Computed values

When the (110) surface of SiO2 (I-4) (18.8 Å film) is calculated with LDA, the electron affinity χ is 4.7 eV. Experimentally, SiO2 (amorphous) has an electron affinity of 0.9 eV (300 K, approximate).

When the (001) surface of YNbO4 (P2/c) (8.0 Å film) is calculated with PBE0@PBE, the electron affinity χ is 2.5 eV.

When cubic Ag2O(111) surface (No. 224) (5.4-Å-thick slab) is calculated with BLYP, the electron affinity χ is 4.3 eV.

We ran MS2 on a 2D form of hexagonal BN (No. 187) (2-layer stack) (remark: doubtful) and found that its electron affinity χ is 1.0 eV. When BN (cubic, F-43m) is measured, the electron affinity is -0.3 eV.

We ran HSE06@PBE on a 2D form of rhombohedral InGaSeTe (No. 160) (3-layer stack) (remark: doubtful) and found that its electron affinity χ is 4.9 eV.

We ran PBEsol+D3 on zincblende MgSe(110) surface (No. 216) (6.3-Å-thick slab) and found that its electron affinity χ is 3.4 eV.

When a (010) surface slab of Ga2Se3 (≈12 Å thick, Se → S substitution at the outermost Se sites) is calculated with PBE0@PBE, the electron affinity χ is 3.6 eV.

When rhombohedral ScCdInO4(11-20) surface (No. 160) (8.5-Å-thick slab) is calculated with PBE0, the electron affinity χ is 2.8 eV.

When a 2D form of monoclinic CdMgCl4 (No. 12) (number of layers: 1) is calculated with PBEsol+D3(BJ), the electron affinity χ is 3.7 eV.

We ran PBE0@PBE on a 2D form of monoclinic ZrSn3S8 (No. 12) (number of layers: 1) and found that its electron affinity χ is 5.1 eV.

We ran PBEsol on monoclinic Cd5HgSe3Te3(010) surface (No. 8) (13.4-Å-thick slab) and found that its electron affinity χ is 4.5 eV.

We ran PBE on beta-GaAlO3(100) surface (No. 12) (11.8-Å-thick slab) and found that its electron affinity χ is 3.8 eV.

When rhombohedral LaAgO2(11-20) surface (No. 166) (7.7-Å-thick slab) is calculated with PBE+D3, the electron affinity χ is 1.8 eV.

We ran LDA on a sheet of epsilon-InSe (P-6m2) (1 layer) and found that its electron affinity χ is 4.7 eV. In the lab, InSe (layered, R3m) shows an electron affinity of 4.45 eV (few layers).

When theta-Al2O3(001) surface (No. 12) (16.5-Å-thick slab) is calculated with PBEsol+D3, the electron affinity χ is 4.0 eV. When Al2O3 (amorphous) is measured, the electron affinity is 3 eV.

We ran r²SCAN on the (100) surface of CdSn2O3 (C2/m) (4.6 Å film) and found that its electron affinity χ is 3.3 eV.

When monoclinic Al2InGa3Sb6(010) surface (No. 8) (6.6-Å-thick slab) is calculated with LDA, the electron affinity χ is 4.9 eV.

When a 2D form of 2H-WSSe (number of layers: 1) is calculated with AM05 (remark: doubtful), the electron affinity χ is 3.9 eV.

We ran AM05 on hexagonal YLuO3(11-20) surface (No. 194) (5.5-Å-thick slab) and found that its electron affinity χ is 1.3 eV.

When a 2D form of rhombohedral Sb2SeTe2 (No. 160) (3-layer stack) is calculated with PBE+D3(BJ) (remark: doubtful), the electron affinity χ is 4.0 eV.

We ran r²SCAN on a 2D form of PdS2 and found that its electron affinity χ is 4.4 eV.

When 4H-SiC(10-10) surface (slab thickness 8.0 Å, H-passivated) is calculated with PBEsol, the electron affinity χ is 2.4 eV.

When a sheet of BiSb3Se2Te4 is calculated with LDA, the electron affinity χ is 4.7 eV.

We ran PBE+D3(BJ) on a 2D form of 1T-HfSe2 (5-layer stack) and found that its electron affinity χ is 5.1 eV.